DFT results

Calculations on ordered K0.5Rb0.5NaCdTe2 (C222) with HSE06 yield a calculated VBM–CBM gap of 1.81 eV.

Calculations on AsSCl (P21/m) with r2SCAN+D3(BJ) (remark: without LO-TO splitting) yield a highest-frequency Γ mode without LO–TO splitting of 365 1/cm.

With r2SCAN, we obtain for Bi2Sb4O8S (P-1) (remark: without LO-TO splitting) a highest-frequency Γ mode without LO–TO splitting of 706 1/cm.

With HSE06, we obtain for Ti2LiSn (Cmmm) a volume of 17.3 Å³ per atom.

With revM11, we obtain for P2Se (P21/m) a calculated VBM–CBM gap of 4.33 eV.

With BEEF-vdW, we obtain for TiPtSSe3 (Pm) (under biaxial strain of +0.75% in the (100) plane) a strain-induced change in total energy of 0.951 meV per atom and a ⟨σ_∥⟩ (tension positive) of 0.922 GPa.

With MACE-MPA-0 (machine-learned potential), we obtain for super-Cmcm indium(III) antimonide (remark: doubtful: it relaxed to a cell whose proportions differ from the given one's by over 8%) a lowest optical-branch frequency at the BZ center (negative for an imaginary mode) of 15.15 1/cm.

Calculations on B2 CoGa (Pm-3m) with WC yield an electronic DOS in a window of about ±0.2 eV centered on the Fermi energy of 0.707 states/eV per atom and an average v_F of 2.475 10⁵ m/s.

With PBEsol, we obtain for rutile SnO2 (P42/mnm) (at 15 GPa) a ΔV/V_0 of -6.530 %.

Calculations on PbZnSeTe (P3m1) (on the lattice of CdZnSeTe) with r2SCAN yield a lowest optical-branch frequency at the BZ center (negative for an imaginary mode) of -38.92 1/cm.

Measurements on CaCO3 (calcite, R-3c) at ambient pressure find a = 4.989, c = 17.062 Å (299 K, X-ray powder diffraction) and a density of 2.7 g/cm³. Calculations on calcite (calcium carbonate) (16 GPa) with HSE06 yield a unit cell dimension a of 4.924 Å, a lattice parameter c of 15.25 Å, a volumetric mass density of 3.114 g/cm³, an average nearest-neighbour interatomic distance of 1.468 Å, a shortest bond length from Ca to its first coordination sphere of 2.247 Å and a longest Ca–neighbour distance in the first coordination sphere of 2.247 Å.

With r2SCAN+D3(BJ), we obtain for Y2ScAg3O6 (C2/m) an average ε_∞ of 4.860 and a static refractive index n(0) averaged over directions of 2.204.

With PET-OMat-S (machine-learned potential), we obtain for hexagonal MnCoGe (under biaxial strain of +2.4% in the (10-10) plane) a lowest optical-branch frequency at the BZ center (negative for an imaginary mode) of 72.66 1/cm.

With HSE06, we obtain for MoPd5 (P-62m) a volume of 14.7 Å³ per atom.

With PBEsol, we obtain for fluorite-type SrCl2 (Fm-3m) (-3% biaxial strain in the (001) plane) a strain-induced change in total energy of 14.02 meV per atom and a ⟨σ_∥⟩ (tension positive) of -2.695 GPa.

Calculations on CuBiW2O8 (P1) (under biaxial strain of -0.5% in the (001) plane) with PBEsol yield a lowest optical-branch frequency at the BZ center (negative for an imaginary mode) of 18.09 1/cm.

In the lab, AlTaO4 (C2/m) shows a volume of 11.73 Å³/atom (diffraction). Calculations on aluminium tantalate (C2/c) with PET-OMAD-S+D3(BJ) (machine-learned potential) yield a volume of 9.3 Å³ per atom.

With optB88-vdW, we obtain for HgMnSe2 (R3m) (remark: not the ground state) a total magnetic moment per atom of 1.25 μB per atom.

With HSE12s, we obtain for SrMg2Bi2 (P-3m1) a volume of 32.1 Å³ per atom.

Calculations on Au2SnSb2 (C2/m) with PBEsol yield a unit cell dimension a of 7.175 Å, a b lattice parameter of 4.127 Å, a lattice parameter c of 8.295 Å, a volumetric mass density of 10.69 g/cm³, an average nearest-neighbour interatomic distance of 2.811 Å and an average distance d_avg from Sn to the 6 nearest atoms of 2.826 Å.

Calculations on AgCuHgGeSe4 (I-4) with N12 yield a volume of 24.6 Å³ per atom.

With PBEsol, we obtain for AsNO (I212121) a bulk elastic modulus of 39 GPa.

Calculations on ZnHgTi2O6 (R3) with PBEsol yield a calculated E_g (direct) of 2.505 eV.

With rev-vdW-DF2, we obtain for Zr3C2 (P-3m1) a lowest optical-branch frequency at the BZ center (negative for an imaginary mode) of 122.6 1/cm.